formula, symmetry, system, functional, result, experiment
Rh₃V, "Pm3̄m, #221", +2.4% biaxial strain in the (111) plane, HSE06, calculated band-gap energy 0.00 eV, -
W2MoSe6, P-6m2, -, DD-RSH-CAM, calculated band-gap energy 1.51 eV, -
W, Im-3m, -, PBEsol, a-axis length 3.157 angstrom, "a = 3.16 Å (bcc, pyrolytic deposit)"
Mo₂Si₂V, "P4/mbm, #127", -, revTPSS, N(E) within ~0.2 eV of E_F 0.812 states/eV per atom, -
Pt5ZnSi, P4/mmm, -, PBEsol, elastic stiffness constant C44 88.88 GPa; Poisson's ratio (Hill) 0.343; aggregate compressional wave velocity V_P 4.510 km s⁻¹; polycrystalline shear wave velocity 2.205 km s⁻¹; θ_D^el 299.4 K, -
AlAs₅B₄, "Imm2, #44", -, BEEF-vdW, calculated lowest direct band-gap energy E_dir 0.740 eV, -
VCr7, P4/mmm, -, HSE06, N(E) within ~0.2 eV of E_F 0.460 states/eV per atom, -
C₈H₁₆N₂O₈S₂, "P1̄, #2", at 6 GPa, SevenNet-0+D3(BJ) (machine-learned potential), V/N 7.3 A^3/atom, "C8H16N2O8S2 (P-1) at ambient pressure: volume 9.32 Å³/atom (295 K, diffraction)"
AlCd₄GaPd₂, "P6̄m2, #187", -, r²SCAN-L, N(E) within ~0.2 eV of E_F 0.232 states/eV per atom, -
BaNa₂Se₄Si, "I4̄2m, #121", -, HSE06, V/N 28.2 A^3/atom, -
C₅H₈Te₃, "C2/c, #15", at 6 GPa, HSE06+D3, V/N 11.3 A^3/atom, -
RbTe₃, "C2/m, #12", on the lattice of KTe3, HSE06, calculated band-gap energy 0.00 eV, -